Calculated properties

| Formula | Symmetry | System | Functional | Remark | Result | measured |
|---|---|---|---|---|---|---|
| monoclinic ThWO₄(TeO₃) | P2₁/c | at a temperature of 600 K | r2SCAN | - | a-axis phonon thermal conductivity κph 1.8 W/mK; lattice thermal conductivity along the b axis 1.1 W/mK; κph ∥ c 1.0 W/mK | - |
| tetragonal Ba₂HfO₄ | I4/mmm | at a temperature of 600 K | r2SCAN | - | lattice thermal conductivity (kL) 2.3 W/mK; κL (isotopically pure) 2.3 W/mK; lattice thermal conductivity κL for 100 nm grains 1.9 W/mK; phononic thermal diffusivity 0.97 mm²/s; isochoric heat capacity per unit volume 2.37 MJ/(m³ K); heat-capacity-weighted anharmonic linewidth (% of frequency) 7.6 | - |
| orthorhombic Sr₂ZnZrS₅ | Cmc2₁ | at a temperature of 300 K | r2SCAN | - | lattice thermal conductivity (kL) 1.4 W/mK; κL (isotopically pure) 1.4 W/mK; lattice thermal conductivity κL for 100 nm grains 1.1 W/mK; phononic thermal diffusivity 0.82 mm²/s; isochoric heat capacity per unit volume 1.67 MJ/(m³ K); heat-capacity-weighted anharmonic linewidth (% of frequency) 4.2 | - |
| chalcopyrite AgGaSe₂ | I-42d | at a temperature of 300 K | r2SCAN | - | lattice thermal conductivity (kL) 0.83 W/mK; κL (isotopically pure) 0.83 W/mK; lattice thermal conductivity κL for 100 nm grains 0.66 W/mK; phononic thermal diffusivity 0.52 mm²/s; isochoric heat capacity per unit volume 1.59 MJ/(m³ K); heat-capacity-weighted anharmonic linewidth (% of frequency) 5.1 | thermal conductivity = 1 W/(m K) (295 K) |
| beta-BaP₂O₆ | - | at a temperature of 600 K | r2SCAN | - | a-axis phonon thermal conductivity κph 1.9 W/mK; lattice thermal conductivity along the b axis 0.75 W/mK; κph ∥ c 0.77 W/mK | - |
| cubic Co₂Pt₂O₇ | Fd-3m | at a temperature of 600 K | r2SCAN+U | metallic, and in good metals electrons carry most of the heat; the lattice part leaves out scattering by electrons, so may be too high | lattice thermal conductivity (kL) 3.5 W/mK; κL (isotopically pure) 3.5 W/mK; lattice thermal conductivity κL for 100 nm grains 2.9 W/mK; phononic thermal diffusivity 0.94 mm²/s; isochoric heat capacity per unit volume 3.66 MJ/(m³ K); heat-capacity-weighted anharmonic linewidth (% of frequency) 6.1 | - |
| monoclinic Sn₂S₃ | P2₁/m | at a temperature of 600 K | r2SCAN+rVV10 | - | lattice thermal conductivity along the b axis 2.0 W/mK | - |
| triclinic CrV₃Se₆ | P-1 | at a temperature of 300 K | r2SCAN | - | a-axis phonon thermal conductivity κph 2.0 W/mK; lattice thermal conductivity along the b axis 1.9 W/mK; κph ∥ c 1.8 W/mK | - |
| hexagonal La₃WO₆Cl₃ | P6₃/m | at a temperature of 600 K | r2SCAN | - | a-axis phonon thermal conductivity κph 1.3 W/mK; lattice thermal conductivity along the b axis 1.3 W/mK; κph ∥ c 2.8 W/mK | - |
| monoclinic SnW₂O₈ | P2/c | at a temperature of 600 K | r2SCAN | - | lattice thermal conductivity (kL) 4.4 W/mK; κL (isotopically pure) 4.4 W/mK; lattice thermal conductivity κL for 100 nm grains 3.0 W/mK; phononic thermal diffusivity 1.4 mm²/s; isochoric heat capacity per unit volume 3.04 MJ/(m³ K); heat-capacity-weighted anharmonic linewidth (% of frequency) 3.1 | - |
| tetragonal Ba₅PtSe₄ | I4/mmm | at a temperature of 300 K | r2SCAN+rVV10 | - | a-axis phonon thermal conductivity κph 4.8 W/mK; lattice thermal conductivity along the b axis 4.8 W/mK; κph ∥ c 2.2 W/mK | - |
| orthorhombic FeTe₂ | - | at a temperature of 600 K | r2SCAN | - | lattice thermal conductivity (kL) 9.0 W/mK; κL (isotopically pure) 9.3 W/mK; lattice thermal conductivity κL for 100 nm grains 6.1 W/mK; phononic thermal diffusivity 4.7 mm²/s; isochoric heat capacity per unit volume 1.92 MJ/(m³ K); heat-capacity-weighted anharmonic linewidth (% of frequency) 1.0 | - |
| BiAsTeSe2 | R3m | at 300 K | r2SCAN+rVV10 | - | a-axis phonon thermal conductivity κph 1.8 W/mK; lattice thermal conductivity along the b axis 1.8 W/mK; κph ∥ c 0.63 W/mK | - |
| ZrSi2-type HfSi₂ | - | at a temperature of 600 K | r2SCAN | metallic, and in good metals electrons carry most of the heat; by r2SCAN, their part is 44 W/(m K) at 300 K; the lattice part leaves out scattering by electrons, so may be too high | a-axis phonon thermal conductivity κph 10 W/mK; lattice thermal conductivity along the b axis 5.8 W/mK; κph ∥ c 13 W/mK | - |
| tetragonal AgGaGeSe₄ | I-4 | at a temperature of 300 K | r2SCAN+rVV10 | - | lattice thermal conductivity (kL) 2.4 W/mK; κL (isotopically pure) 2.4 W/mK; lattice thermal conductivity κL for 100 nm grains 1.4 W/mK; phononic thermal diffusivity 1.5 mm²/s; isochoric heat capacity per unit volume 1.58 MJ/(m³ K); heat-capacity-weighted anharmonic linewidth (% of frequency) 1.8 | - |
| orthorhombic SiTe | Cmc2₁ | at a temperature of 600 K | r2SCAN+rVV10 | - | lattice thermal conductivity (kL) 4.4 W/mK; κL (isotopically pure) 4.5 W/mK; lattice thermal conductivity κL for 100 nm grains 3.5 W/mK; phononic thermal diffusivity 3.1 mm²/s; isochoric heat capacity per unit volume 1.40 MJ/(m³ K); heat-capacity-weighted anharmonic linewidth (% of frequency) 1.8 | - |